First-principles data

With PET-OMat-S (machine-learned potential), we obtain for MgCd2Be2Te5 [I-4m2, No. 119] ([001], [110] shear strain component = +1.12%) a strain-induced change in total energy of 0.257 meV/atom and a shear stress of 0.242 GPa.

Calculations on wurtzite zinc telluride ([1-100], [11-20] shear strain component = +1.12%) with DFT (PBEsol) (remark: without LO-TO splitting) yield a highest phonon wavenumber at q = 0 (without LO–TO splitting) of 184 cm^-1. When unstrained ZnTe (F-43m) is measured, the highest zone-centre phonon is 176.8 cm⁻¹ (inelastic neutron scattering at room temperature).

Calculations on LiNbSeO6 [R3, No. 146] with TASK yield a hole conductivity effective mass (directional harmonic mean) of 2.787 m_0.

With PET-OMat-S (machine-learned potential), we obtain for Co2PtNiAl2 [P-4m2, No. 115] a V/N of 14.4 Å³/atom.

With r2SCAN meta-GGA, we obtain for Hf2ZrS6 [Cm] (-1% uniaxial strain along [100]) (remark: without LO-TO splitting) a highest phonon wavenumber at q = 0 (without LO–TO splitting) of 410 cm^-1.

With DFT (PBEsol), we obtain for KLuSe2 [P-3m1, No. 164] ((10-10)-plane biaxial strain: +1%) a strain-induced change in total energy of 1.422 meV/atom and a mean biaxial stress (tension positive) of 0.819 GPa.

With r2SCAN+D3(BJ), we obtain for ZrTiZn4 [Pmmm] a density of states within about 0.2 eV of the Fermi energy of 0.761 states/eV per atom.

Calculations on Zn2HfO4 [Imma, No. 74] with r2SCAN+rVV10 yield a V/N of 11.6 Å³/atom.

With MACE-MPA-0 (machine-learned potential), we obtain for Pt3Si2 [R-3m, No. 166] (with the lattice vectors of Co3Si2) (remark: without LO-TO splitting) a highest phonon wavenumber at q = 0 (without LO–TO splitting) of 693 cm^-1.

With DFT (PBEsol), we obtain for ZnSiN2 (zinc silicon nitride) [I-42d, No. 122] a formation enthalpy of -0.93 eV per atom.

Calculations on Te [R-3] (at 1.5 GPa) with PET-OMAD-S (machine-learned potential) yield a V/N of 31.0 Å³/atom. Experiment gives Te (P3121) at ambient pressure a volume of 33.94 Å³/atom (diffraction).

With HSE06 hybrid DFT, we obtain for ZrCuSi [P-6m2, No. 187] a V/N of 16.0 Å³/atom.

Calculations on Ga4PN2Sb [R3m, No. 160] with r2SCAN meta-GGA yield a formation enthalpy of -0.15 eV per atom.

With DFT (PBEsol), we obtain for Li2CdIn [F-43m] a V/N of 18.5 Å³/atom.

With MEAM (force field), we obtain for L10 CoPt [P4/mmm] (-2.4% uniaxial strain along [110]) a V/N of 13.5 Å³/atom. Measurements on unstrained CoPt (P4/mmm) find a volume of 13.34 Å³/atom (diffraction).

Calculations on La2TaNb3Co4 [C222, No. 21] with PET-OMat-S (machine-learned potential) yield a VRH shear modulus G of 41.17 GPa, a Hill Young's modulus E_H of 108.7 GPa, a Hill-averaged Poisson ratio of 0.320, a speed of sound (longitudinal, polycrystalline) of 4.292 km s⁻¹, a transverse elastic wave velocity in the polycrystal of 2.210 km s⁻¹ and a Debye temperature from elastic constants of 275.3 K.

With Hartree-Fock, we obtain for AgNaCdSiS4 [I-4, No. 82] a theoretical E_g of 8.77 eV.

With optB88-vdW, we obtain for MgZr2Ti [P4/mmm] a formation enthalpy of 0.00 eV per atom.

With r2SCAN-L, we obtain for Ag4CuGaAs [P4/mmm, No. 123] a formation enthalpy of 0.12 eV per atom.

With HSE12s, we obtain for Zr2B [R-3m, No. 166] a theoretical E_g of 0.00 eV.

With DFT-LDA, we obtain for RuAl2 [Fddd, No. 70] (uniaxial [010] strain of +0.75%) (remark: doubtful: the gap is so narrow that the bands may be crossed or inverted) a theoretical E_g of 0.07 eV. Experimentally, unstrained RuAl2 (Fddd) has a band gap of 0.3 eV (polycrystal, 95% dense, Arrhenius fit of resistivity above 500 K).

Calculations on HgZn3Te4 [P3m1, No. 156] with PBEsol+U yield a hole conductivity effective mass (directional harmonic mean) of 0.189 m_0.

Calculations on Al2Se5 [I4/m, No. 87] ((001)-plane biaxial strain: +1%) with PBEsol+D3(BJ)-ATM yield a strain-induced change in total energy of 1.033 meV/atom and a mean biaxial stress (tension positive) of 0.716 GPa.

With HSE06 hybrid DFT, we obtain for TiZrSn2Sb2 [P4mm] (remark: without LO-TO splitting) a highest phonon wavenumber at q = 0 (without LO–TO splitting) of 233 cm^-1.

Calculations on NaAg3Cl3Br [P4/mmm, No. 123] with HSE06 hybrid DFT (remark: doubtful: it includes the strain energy of another functional's geometry) yield a mixing enthalpy with respect to Pm-3m Na4Cl3Br and Pm-3m Ag4Cl3Br of 0.572 meV/atom.

With GW (G₀W₀@r2SCAN), we obtain for Ba2ZnO3 [Immm, No. 71] a theoretical smallest direct gap of 3.550 eV.

Calculations on InGa3Te2S2 [P3m1, No. 156] (at 1.5 GPa) with r2SCAN+D3(BJ) yield a lattice parameter a of 3.855 Å, a c-axis length of 15.97 Å, a mass per unit volume of 5.198 g/cm^3, an avg. NN distance r_NN of 2.498 Å, a shortest center-to-vertex distance in the S coordination polyhedron of 2.408 Å and a distance from S to its farthest first-shell neighbor of 2.410 Å.

With GFN1-xTB (tight binding), we obtain for Ir (iridium) [R-3m, No. 166] a V/N of 15.4 Å³/atom. As measured, Ir (Fm-3m) has a volume of 14.15 Å³/atom (diffraction).

Calculations on LuHfZr2 [Cmmm, No. 65] with DFT (PBEsol) yield a bulk modulus K of 85 GPa.

Calculations on BaAg2SnS4 [I222, No. 23] (uniaxial [010] strain of -1.2%) with r2SCAN meta-GGA yield a theoretical E_g of 0.80 eV. In experiments on unstrained BaAg2SnS4 (orthorhombic, I222), the band gap is 1.88 eV (single crystal).

With r2SCAN meta-GGA, we obtain for Ta2AsP [Cm, No. 8] a maximum zone-centre phonon frequency ω_max of the modelled cell of 400.5 cm^-1.

Calculations on LaPtAl4Ge2 [R-3m, No. 166] with SevenNet-l3i5 (machine-learned potential) (remark: without LO-TO splitting) yield a highest phonon wavenumber at q = 0 (without LO–TO splitting) of 266 cm^-1.